{"compound": "triclinic PtTe₂I₆", "space_group": "P-1", "method": "r²SCAN+rVV10", "volume per atom [Å^3/atom]": 37.8}
{"compound": "cubic Ba₂CaF₆", "space_group": "Fm-3m", "method": "HSE06", "computed electronic band gap [eV]": 8.02}
{"compound": "hexagonal GdAuGe", "space_group": "P6₃mc", "method": "r²SCAN", "modulus of rigidity [GPa]": 47, "Young's modulus of elasticity [GPa]": 120}
{"compound": "orthorhombic RbS", "space_group": "Immm", "method": "HSE06", "computed electronic band gap [eV]": 2.76}
{"compound": "tetragonal K₂AgBi", "space_group": "I4/mmm", "measured": "K2AgBi (C2221): volume = 35.01 Å³/atom (diffraction)", "method": "PBE", "volume per atom [Å^3/atom]": 44.5}
{"compound": "cubic Cs₂KYCl₆", "space_group": "Fm-3m", "method": "r²SCAN+rVV10", "ΔE_f [eV/atom]": -2.54}
{"compound": "cubic MgMn₃Ni₄", "space_group": "Im-3m", "method": "r²SCAN", "ΔE_f [eV/atom]": -0.25}
{"compound": "monoclinic Cs₃Co₂W₂Cl₁₃", "space_group": "Cm", "method": "r²SCAN+U+rVV10", "net magnetic moment μ [μB per atom]": 0.00}